Simulation summary

CaAl4O7 in C2/c, Si on Al's site, site 8f at 0.16 0.09 0.8
functional: r2SCAN with HSE06 band edges
remark: further charges may be stable
transition level (+/−) above Ev: 5.66 eV
transition level (+/−) below Ec: 0.17 eV

AgBiP2S6 in P-1, (10-1) surface, ending in S over S, S, S and AgBi, from the bulk band edges
functional: r2SCAN+rVV10
E_vac − E_CBM: 4.58 eV

Rb2AgNbS4 in Fddd, S vacancy
functional: r2SCAN+rVV10 with HSE06 band edges
remark: further charges may be stable
zero-phonon line (ZPL) for electron capture at q = +1: 2.07 eV
lattice reorganization energy λ (e⁻ capture, initial q = +1): 0.73 eV
average vibrational quantum for electron capture by a centre of charge +1: 13 meV
HR factor S, lower limit (e⁻ capture, charge state +1): 55.1
classical electron capture barrier for charge state +1: 0.62 eV
free-to-bound emission peak (radiative electron capture, initial q = +1): 1.34 eV

Y3GaN in Pm-3m, (100) surface, ending in Y2N over YGa
functional: r2SCAN
WF: 3.19 eV

Ba5P4 in #64
functional: r2SCAN+rVV10
P–P nearest-neighbor distance: 2.30 Å
shortest Ba–P distance: 3.20 Å

MnCa5O6 (51-1) surface in #12, outermost layer MnCa5O6, subsurface MnCa5O6, from the bulk band edges
functional: HSE06
ionization potential (IP): 4.12 eV

Cu3Sn(PO4)4 in Pm, (010) surface, ending in 2 O over CuSnP2O4 and, on the other side, ending in 2 O over Cu2P2O4
functional: r2SCAN
mean surface energy γ: 0.51 J m⁻²
mean tensile surface stress averaged over in-plane directions: 1.5 N/m

orthorhombic Bi2Se3 in Pnma
functional: r2SCAN+rVV10
V/N: 28.4 Å3/atom
expt.: volume 28.11 Å³/atom (diffraction)